DFT results

Q: What does DFT-HSE06 give for Se at the Te position (next to 3 Cd and 1 Hg) in MgCd2Hg4Te7 (Cm) (1 out of 21)?
A: The theoretical largest energy gap near the Fermi level is 0.780 eV and the theoretical energy gap between occupied and unoccupied states is 0.780 eV.

Q: What does DFT (LDA) give for Cl substituting for S (2-fold site) in PdGeS2Se (C2/m) (1 in 12)?
A: The theoretical largest energy gap near the Fermi level is 0.884 eV and the theoretical energy gap between occupied and unoccupied states is 0.000 eV.

Q: What does GW (G₀W₀@r2SCAN) give for a neutral H interstitial defect in CaB2SnO6 (R-3) (40-atom host supercell)?
A: The theoretical largest energy gap near the Fermi level is 2.767 eV and the theoretical energy gap between occupied and unoccupied states is 2.506 eV.

Q: What does DFT-HSE06 give for Ca substituting for Na in Na2UO4 (Pbam) (1 in 8)?
A: The theoretical largest energy gap near the Fermi level is 2.352 eV, the theoretical energy gap between occupied and unoccupied states is 0.050 eV, the cell spin magnetic moment is 1 Bohr magnetons and the largest local spin magnetic moment μ_spin is 0.391 Bohr magnetons.

Task: estimate the DD-RSH-CAM result for Cu at the Ni position in K2NiF4-type Rb2NiF4 (1 out of 4) (remark: doubtful).
Answer: theoretical largest energy gap near the Fermi level 9.614 eV

Task: estimate the r2SCAN+SOC result for Zn8SSe4Te3 (Pm).
Answer: theoretical largest energy gap near the Fermi level 0.800 eV and theoretical energy gap between occupied and unoccupied states 0.800 eV

Q: What does DFT-HSE06 give for Co at the Cu position in CuInSiTe4 (I-4) (1 out of 5) (remark: doubtful: the step to a band edge, which was taken from another method's bands, may not hold here)?
A: The theoretical largest energy gap near the Fermi level is 1.392 eV.

Q: What does DFT-HSE06 give for Hf at the Ta position in barium magnesium tantalate (P-3m1) (1 out of 6)?
A: The theoretical largest energy gap near the Fermi level is 4.494 eV, the theoretical energy gap between occupied and unoccupied states is 0.281 eV, the cell spin magnetic moment is 1 Bohr magnetons and the largest local spin magnetic moment μ_spin is 0.221 Bohr magnetons.

Q: What does DFT-HSE06 give for SnSi3 (Cm)?
A: The theoretical largest energy gap near the Fermi level is 0.693 eV and the theoretical energy gap between occupied and unoccupied states is 0.693 eV.

Task: estimate the rev-vdW-DF2 result for a neutral vacant Se site (site 3 of 5) in Mg2Cd4SSe5 (Pm) (48-atom host supercell).
Answer: theoretical largest energy gap near the Fermi level 1.393 eV and theoretical energy gap between occupied and unoccupied states 1.393 eV

Q: What does DFT-HSE06 give for Cd substituting for Zn in Mg5ZnO6 (R32) (1 in 4)?
A: The theoretical largest energy gap near the Fermi level is 4.248 eV and the theoretical energy gap between occupied and unoccupied states is 4.248 eV.

Task: estimate the DSH result for a neutral Ga-on-Al antisite defect (next to 1 As and 3 P) in GaAl3P3As (Amm2) (32-atom host supercell).
Answer: theoretical largest energy gap near the Fermi level 2.091 eV and theoretical energy gap between occupied and unoccupied states 2.091 eV

Task: estimate the PBEsol0+SOC result for AgCuHgGeTe4 (I-4) (remark: doubtful).
Answer: theoretical largest energy gap near the Fermi level 0.836 eV and theoretical energy gap between occupied and unoccupied states 0.836 eV

Q: What does DD-r2SCANH give for antifluorite rubidium monoxide?
A: The theoretical largest energy gap near the Fermi level is 4.005 eV and the theoretical energy gap between occupied and unoccupied states is 4.005 eV.

Q: What does DFT-HSE06 give for Sn at the Cu position in chalcopyrite copper gallium disulfide (1 out of 8)?
A: The theoretical largest energy gap near the Fermi level is 1.247 eV and the theoretical energy gap between occupied and unoccupied states is 0.000 eV.
Experimentally, undoped CuGaS2 (chalcopyrite, I-42d) has a band gap of 2.43 eV (300 K).

Task: estimate the DFT-HSE06 result for Pb at the Ga position (site 2 of 3) in In4Ga3BP8 (P2) (1 out of 6).
Answer: theoretical largest energy gap near the Fermi level 0.955 eV and theoretical energy gap between occupied and unoccupied states 0.000 eV

Q: What does r2SCAN+D3(BJ) give for NaYPO4F (C2/m)?
A: The theoretical largest energy gap near the Fermi level is 6.504 eV and the theoretical energy gap between occupied and unoccupied states is 6.504 eV.

Q: What does EV93 give for a neutral Ga-on-In antisite (site 1 of 4) in In2Ga2Se3Te (P3m1) (48-atom cell)?
A: The theoretical largest energy gap near the Fermi level is 0.801 eV and the theoretical energy gap between occupied and unoccupied states is 0.801 eV.

Q: What does DFT-HSE06 give for ScVO4 (P2/c)?
A: The theoretical largest energy gap near the Fermi level is 3.520 eV and the theoretical energy gap between occupied and unoccupied states is 3.520 eV.
In the lab, ScVO4 (I41/amd) shows an optical gap of 3.49 eV (77 K, lowest band of the luminescence excitation spectrum).

Q: What does DFT (LDA) give for S at the I position (site 1 of 2) in Cu4I3Cl (P-42m) ((001) biaxial strain ε_∥ = -1% (ordered-cell indexing), 16.7% S)?
A: The theoretical largest energy gap near the Fermi level is 0.966 eV and the theoretical energy gap between occupied and unoccupied states is 0.000 eV.

Task: estimate the TM result for a neutral H interstitial defect in CaOBr (C2/m) (24-atom host supercell).
Answer: theoretical largest energy gap near the Fermi level 3.159 eV and theoretical energy gap between occupied and unoccupied states 0.000 eV

Task: estimate the DFT-HSE06 result for a neutral vacant Al site (site 2 of 5) in InGa2Al5As8 (Cm) (32-atom host supercell) (remark: doubtful: the moment doesn't fit the electron count, so bands are partly filled on this k-mesh).
Answer: theoretical largest energy gap near the Fermi level 0.830 eV, theoretical energy gap between occupied and unoccupied states 0.000 eV, cell spin magnetic moment 1.5 Bohr magnetons and largest local spin magnetic moment μ_spin 0.297 Bohr magnetons

Q: What does r2SCAN0 give for CaNi4O8 (R-3m)?
A: The theoretical largest energy gap near the Fermi level is 2.695 eV, the theoretical energy gap between occupied and unoccupied states is 2.695 eV and the largest local spin magnetic moment μ_spin is 1.764 Bohr magnetons.

Task: estimate the DFT-r2SCAN result for Ag3TaSSe3 (R3m).
Answer: theoretical largest energy gap near the Fermi level 1.882 eV and theoretical energy gap between occupied and unoccupied states 1.882 eV

Q: What does DFT-HSE06 give for AgAlO2 (P63/mmc)?
A: The theoretical largest energy gap near the Fermi level is 2.891 eV and the theoretical energy gap between occupied and unoccupied states is 2.891 eV.
Experimentally, AgAlO2 (Pna21) has a band gap of 2.95 eV (powder).

Task: estimate the DFT-HSE06 result for As at the N position in pyrite-type GeN2 (doped with 6.25% arsenic).
Answer: theoretical largest energy gap near the Fermi level 2.554 eV and theoretical energy gap between occupied and unoccupied states 2.554 eV

Q: What does DFT-HSE06 give for C substituting for N (site 2 of 2) in B5N3P2 (Imm2) (1 in 21) (remark: doubtful: the cell isn't fully relaxed)?
A: The theoretical largest energy gap near the Fermi level is 0.376 eV and the theoretical energy gap between occupied and unoccupied states is 0.000 eV.

Task: estimate the r2SCAN0 result for a neutral Cu interstitial defect in iron(II) pyrophosphate (P21/c) (44-atom host supercell) (remark: doubtful).
Answer: theoretical largest energy gap near the Fermi level 2.523 eV

Task: estimate the DFT-HSE06 result for a neutral vacant U site (site 1 of 2) in tricalcium uranate (R-3) (40-atom host supercell) (remark: doubtful).
Answer: theoretical largest energy gap near the Fermi level 2.724 eV

Task: estimate the DFT (LDA) result for Na substituting for Al (site 1 of 2) in CaAl2O4 (P21/m) (1 in 8).
Answer: theoretical largest energy gap near the Fermi level 4.463 eV and theoretical energy gap between occupied and unoccupied states 0.000 eV

Task: estimate the DFT-r2SCAN result for NaCeSe2 (R-3m).
Answer: theoretical largest energy gap near the Fermi level 1.640 eV and theoretical energy gap between occupied and unoccupied states 0.677 eV

Task: estimate the DFT-HSE06 result for Bi substituting for Sn in Ca2SnTe3 (Immm) (20% Bi).
Answer: theoretical largest energy gap near the Fermi level 1.142 eV and theoretical energy gap between occupied and unoccupied states 0.000 eV